Simulation summary

At the HSE06 level, C54-titanium disilicide shows a mean atomic volume of 13.9 Å3/atom. In experiments on TiSi2 (Fddd), the volume is 14.14 Å³/atom (diffraction).
According to PBE+D3, rhodochrosite (manganese carbonate) (remark: D3 may have made this false) has a unit-cell edge length a of 4.778 Å and a c-axis lattice parameter of 15.530 Å. When MnCO3 (R-3c) is measured, a = 4.777, c = 15.664 Å (calcite type (rhodochrosite), 299 K, X-ray diffraction).
At the vdW-DF2 level, rhombohedral perovskite praseodymium aluminate shows a mean atomic volume of 11.5 Å3/atom. When PrAlO3 (R-3c) is measured, the volume is 10.78 Å³/atom (diffraction).
According to LAK, orthorhombic Ba5(BO3)3F (Pnma, No. 62) has a unit-cell edge length a of 7.664 Å, a unit-cell edge length b of 15.021 Å and a c-axis lattice parameter of 10.375 Å. Experiment gives Ba5(BO3)3F (Pnma) a = 7.608, b = 14.83, c = 10.287 Å (orthorhombic, Sr5(BO3)3F type, Pnma setting, X-ray diffraction, on the paper's own axes).
At the r2SCAN level, monoclinic CaTe2O5 (P2_1/c, No. 14) shows a static dielectric constant κ of 12.8. Experimentally, CaTe2O5 (phase not stated) has a static permittivity of 19.3 (ceramic, at 10 GHz).
According to G0W0@r2SCAN, plus r2SCAN's shift by spin-orbit coupling, monoclinic lithium trihydrogen selenite (Pc, No. 7) (structure from r2SCAN relaxation) has a computed direct gap Eg^dir of 7.34 eV. As measured, it has an optical gap of 4.9 eV (single crystal, 298 K, approximate value, optical absorption edge).
According to G0W0@PBE, beta-ruthenium tetraphosphide (P-1, No. 2) (structure from r2SCAN relaxation) has a computed direct gap Eg^dir of 1.70 eV. In experiments on it, the band gap is 0.64 eV (h, triclinic, powder, 400 to 550 K, thermal gap, twice the resistivity activation energy, resistivity vs temperature).
At the r2SCAN level, cubic Laves phase ytterbium dialuminide shows a mean atomic volume of 20.0 Å3/atom.
At the r2SCAN0 level, cobalt triphosphide skutterudite shows a unit-cell edge length a of 7.647 Å. Measurements on CoP3 (Im-3) find a = 7.707 Å.
According to PBE, NdPO4 (P21/c) has a formation energy from the elements of -2.96 eV per atom. Experimentally, it has a formation enthalpy of -1965 kJ/mol (monazite, powder, 298.15 K, high temperature drop solution calorimetry).
At the BEEF-vdW level, cubic PrRu4P12 (Im-3, No. 204) shows a c33 of 284 GPa, a c44 of 102 GPa and a c66 of 102 GPa.
According to LAK, 3C-silicon carbide (F-43m, No. 216) has a formation energy from the elements of -0.21 eV per atom. Experiment gives it a formation enthalpy of -65.3 kJ/mol, or -0.338 eV/atom (β, cubic, 298 K).
At the MS2 level, monoclinic cesium bismuth telluride (C2/m, No. 12) shows a unit-cell edge length a of 51.671 Å, a unit-cell edge length b of 4.380 Å, a c-axis lattice parameter of 14.489 Å and a beta of 101.09 deg. When it is measured, a = 51.92, b = 4.402, c = 14.512 Å (single crystal, 293 K, single-crystal X-ray diffraction, on the paper's own axes).
According to optB88-vdW, Cu3PS4 (Pmn21) has a formation energy from the elements of -0.32 eV per atom.
According to HSE06, monoclinic zinc phosphorus trisulfide (C2/m, No. 12) (structure from r2SCAN with the rVV10 vdW correction) has a computed VBM–CBM gap of 3.18 eV. In the lab, it shows a band gap of 3.4 eV.
At the r2SCAN level, antifluorite sodium oxide shows a mean atomic volume of 14.1 Å3/atom. Measurements on Na2O (Fm-3m) find a volume of 14.25 Å³/atom (diffraction).
According to PET-MAD (a learned potential that was trained on r2SCAN), at its own relaxed structure and not DFT's, downeyite (selenium dioxide) has a mean atomic volume of 15.2 Å3/atom. In the lab, SeO2 (P42/mbc) shows a volume of 14.58 Å³/atom (139 K, diffraction).
At the revPBE level, monoclinic boron carbide (Cm, No. 8) shows a longitudinal sound velocity of 14.1 km s⁻¹, a shear wave velocity of 8.87 km s⁻¹ and a Debye temperature TD of 1488 K. In experiments on B4C (R-3m), the longitudinal speed of sound is 13.49 km/s (ceramic, hot pressed, 99.5% dense, ultrasonic), the transverse speed of sound is 8.78 km/s (ceramic, 298 K, hot-pressed, 97% purity, about 99% dense, unstressed, ultrasonic pulse-echo) and the Debye temperature is 1370 K (calorimetric).
At the PBEsol level, orthorhombic titanium oxybromide (Pmmn, No. 59) shows a unit-cell edge length a of 3.336 Å, a unit-cell edge length b of 4.003 Å and a c-axis lattice parameter of 8.165 Å. When it is measured, a = 3.487, b = 3.787, c = 8.529 Å (diffraction, on the paper's own axes).
According to r2SCAN+rVV10, harmonic, orthorhombic antimony triselenide (Pnma, No. 62) has a frequency of the highest optical mode at Γ with LO–TO splitting of 230 cm⁻¹.
According to r2SCAN+D3, hexagonal lanthanum bromide has a unit-cell edge length a of 7.976 Å and a c-axis lattice parameter of 4.513 Å. Experimentally, it has a = 7.971, c = 4.522 Å.
At the revPBE+D3 level, chalcopyrite magnesium silicon phosphide shows a unit-cell edge length a of 5.719 Å and a c-axis lattice parameter of 9.769 Å. Experimentally, it has a = 5.72, c = 10.12 Å (chalcopyrite, 298 K).
According to PBEsol, hexagonal PbTaSe2 (P-6m2, No. 187) has a formation energy from the elements of -0.69 eV per atom.
According to PBEsol, zincblende indium antimonide (F-43m, No. 216) has a mean atomic volume of 34.6 Å3/atom. Experiment gives it a volume of 33.98 Å³/atom (diffraction).